DFT results

rev-vdW-DF2 predicts that ScGe2SbTe5 (P3m1) has a volume of 29.1 Å³ per atom. When unstrained BaTiO3 (Pm-3m) is measured, the volume is 12.87 Å³/atom (diffraction). PBE gives cubic BTO (Pm-3m, cubic) (-1% biaxial strain in the (111) plane) a volume of 12.9 Å³ per atom.